DFT results

1. NiB [I41/amd]: DFT (r2SCAN) volume 8 Å³/atom; vs measured: NiB (Cmcm): volume 8.02 Å³/atom (diffraction)
2. calcium gold antimonide CaAu2Sb [Pmmm]: DFT (r2SCAN) volume 23 Å³/atom
3. CoMn5(PO4)6 [P1]: r2SCAN+U volume 12 Å³/atom
4. Sr-Mg-Al compound Sr2Mg6Al3 [P-62m]: DFT (r2SCAN) volume 27 Å³/atom
5. HfZr2Ni4Bi2Sb2 [I-42m]: DFT (r2SCAN) volume 21 Å³/atom
6. Ca3Ag2Sn4 [C2/m]: DFT (r2SCAN) volume 26 Å³/atom
7. YPt7Sb2P2 [I4/mmm]: DFT (r2SCAN) volume 19 Å³/atom
8. Ba-La-Mg compound BaLaMg2 [P4/mmm]: DFT (r2SCAN) volume 37 Å³/atom
9. CsRb2BO3 [Pmmn]: DFT (r2SCAN) volume 20 Å³/atom
10. C2H7Cl2MnNO2 [C2/c]: r2SCAN+U+rVV10 volume 11 Å³/atom; vs measured: volume 11.58 Å³/atom (293 K, diffraction)
11. potassium actinium plutonium oxide K2AcPu3O12 [R-3m]: DFT (r2SCAN) volume 17 Å³/atom
12. Ba-Ga-Sn compound BaGa3Sn [I4mm]: DFT (r2SCAN) volume 25 Å³/atom